Within PBE+D3(BJ), Ag2H2PCl [Amm2, orthorhombic] (at 12 gigapascals) is found to have a theoretical VBM–CBM gap of 0.00 eV.
Within LAK, Ta4Ru2N3 [C2/m, monoclinic] (ε_biax = -0.75% in the (001) plane) is found to have a theoretical VBM–CBM gap of 0.00 eV.
Within r2SCAN, Na2SnO2 (sodium stannite) [P212121, orthorhombic] is found to have a theoretical VBM–CBM gap of 2.68 eV.
Within HSEsol, ZrSiO4 [Cmmm] (on the lattice of GeSiO4) is found to have a theoretical VBM–CBM gap of 3.02 eV. In experiments on unstrained ZrSiO4 (body-centred tetragonal, I41/amd), the band gap is 6.5 eV (approximate).
ordered Zn0.5Hg0.5S [P-4m2, tetragonal] (+1.5% [100] uniaxial strain) was studied in GW (G0W0 from PBE), where its theoretical VBM–CBM gap equals 1.12 eV.
C11b Hf2Cu (+1.2% [001] uniaxial strain) was studied in RPBE, where its theoretical VBM–CBM gap equals 0.00 eV.
Within vdW-DF-cx, ordered AgCl0.8Br0.2 [C2/m, monoclinic] ((001) in-plane biaxial strain of +3%, no out-of-plane cell relaxation) is found to have a theoretical VBM–CBM gap of 0.94 eV.
simple cubic antimony was studied in MS2, where its theoretical VBM–CBM gap equals 0.00 eV. In experiments on Sb (amorphous), the band gap is 0.1 eV.
Within LDA, TiNb4CN4 [C2/m, monoclinic] (+1% [100] uniaxial strain) is found to have a theoretical VBM–CBM gap of 0.00 eV.
wurtzite InN [P63mc] (+1.5% biaxial strain in the (10-10) plane) was studied in PBEsol, where its theoretical VBM–CBM gap equals 0.00 eV. As measured, unstrained InN (P63mc) has a band gap of 0.7 eV (300 K, direct).
CsCl (cesium chloride) [Pm-3m, cubic] (constrained to the CsBr lattice) was studied in GW (G0W0 from PBE), where its theoretical VBM–CBM gap equals 7.19 eV. When unstrained CsCl (CsCl type, Pm-3m) is measured, the band gap is 8.3 eV (mostly low-temperature values).
Within PBE+D3, rock-salt strontium sulfide (at 6 gigapascals) is found to have a theoretical VBM–CBM gap of 2.61 eV. Experiment gives SrS (Fm-3m) at ambient pressure a band gap of 4.1 eV.
ordered Mg0.25Zn0.75S0.5Se0.5 [Pm, monoclinic] (under +3.6% shear between [001] and [100]) was studied in r2SCAN, where its theoretical VBM–CBM gap equals 2.16 eV.
Hf3Cr2Al3 [P63/mcm, hexagonal] was studied in PBEsol, where its theoretical VBM–CBM gap equals 0.00 eV.
Within PBEsol, In6S7 (hexaindium heptasulfide) [P21/m, monoclinic] (at 6 gigapascals) is found to have a theoretical VBM–CBM gap of 0.00 eV. When In6S7 (P21/m) at ambient pressure is measured, the band gap is 0.64 eV (single crystal, electrical conductivity and Hall coefficient against temperature).
Within WC, RuCoPd2Si8 [P4mm, tetragonal] is found to have a theoretical VBM–CBM gap of 0.00 eV.
Within LDA, AlB3N3As [Pmm2, orthorhombic] is found to have a theoretical VBM–CBM gap of 0.72 eV.
Within HSE06@PBE, CdSeO3 (cadmium selenite) [Pnma, orthorhombic] is found to have a theoretical VBM–CBM gap of 4.59 eV.
akimotoite (MgSiO3) [R-3] (-3% biaxial strain in the (0001) plane) was studied in PBE+D3, where its theoretical VBM–CBM gap equals 6.84 eV. In experiments on unstrained MgSiO3 (enstatite, Pbca), the band gap is 8.8 eV (300 K, normal-incidence specular reflectance).
Within GW (G0W0 from LDA), tetragonal perovskite BTO is found to have a theoretical VBM–CBM gap of 3.38 eV. Experimentally, it has a band gap of 3.2 eV (tetragonal, approximate).
An ultrathin sheet of ZrSn3S8 (-0.75% in-plane uniaxial strain perpendicular to the shortest lattice vector) was studied in LDA, where its theoretical VBM–CBM gap equals 0.64 eV.
Within revPBE, ordered Sc0.5Al0.5N [P3m1, trigonal] is found to have a theoretical VBM–CBM gap of 3.39 eV.
Within LDA, WMoSiN [Pmm2, orthorhombic] (+3% [010] uniaxial strain) is found to have a theoretical VBM–CBM gap of 0.00 eV.
SrTiO3 (STO) [Amm2, orthorhombic] was studied in GW (G0W0 from PBE), where its theoretical VBM–CBM gap equals 3.41 eV. Measurements on SrTiO3 (Pm-3m) find a band gap of 3.2 eV (bulk).
Within PBE, layered perovskite Sr2MoO4 [I4/mmm, tetragonal] is found to have a theoretical VBM–CBM gap of 0.00 eV. In experiments on it, the band gap is 0 eV (a metal, no gap).
NaCrO2 [C2/m] was studied in PBEsol, where its theoretical VBM–CBM gap equals 1.44 eV.
Within PBEsol, ScIn2GaO6 [R-3, rhombohedral] (ordered R-3 structure with 100% unlike-atom pairs) is found to have a theoretical VBM–CBM gap of 2.02 eV.
AgAuS [Cmcm, orthorhombic] was studied in PBE0@PBE, where its theoretical VBM–CBM gap equals 1.87 eV.
Within PBE, tetragonal PTO is found to have a theoretical VBM–CBM gap of 1.71 eV.
Within PBE, an ultrathin sheet of ordered W0.5Mo0.5Te2 (uniaxial Δa/a0 = +2%, with a the shortest lattice vector) is found to have a theoretical VBM–CBM gap of 0.00 eV.
Hg6S2SeTe3 [Cm] (on the lattice of Cd6S2SeTe3) was studied in BLYP, where its theoretical VBM–CBM gap equals 0.00 eV.
TaW4Mo3 [Cmmm, orthorhombic] was studied in LDA, where its theoretical VBM–CBM gap equals 0.00 eV.